First-principles data

RhSc3Zn2 (space group P4/mmm) by r²SCAN -> volume 17.8 Å³ per atom
Sc6IrRu3Tl2 (space group I4mm) by GGA-PBEsol -> volume 18.1 Å³ per atom
AlF5K2 (space group P4/mmm) by SG4 -> volume 16.5 Å³ per atom [experiment: volume 16.45 Å³/atom (diffraction)]
Cd4MgS4Se (space group R3m) by PET-OMat-S (machine-learned potential) -> volume 26.2 Å³ per atom
AlIrRuTi (space group F-43m) by r²SCAN -> volume 13.9 Å³ per atom
Cl6InKLi2 (space group R-3) by MACE-MPA-0 (machine-learned potential) -> volume 27.7 Å³ per atom
InNiRhZr (space group F-43m) by HSE -> volume 16.2 Å³ per atom
Au2MgSi2Zr (space group P-6m2) by MACE-MPA-0 (machine-learned potential) -> volume 17.6 Å³ per atom
MgAgCl3 (space group P-31m), +1.2% biaxial strain in the (11-20) plane by PET-MAD-S 1.6 (machine-learned potential) -> volume 24.1 Å³ per atom
CoSi (space group Pnma), +1.2% isotropic strain within the (001) plane by HSE -> volume 11.3 Å³ per atom
C2Nb2W (space group R3m) by OFR2 -> volume 12.3 Å³ per atom
Au2CoIn2 (space group P3m1) by GGA-PBEsol -> volume 18.6 Å³ per atom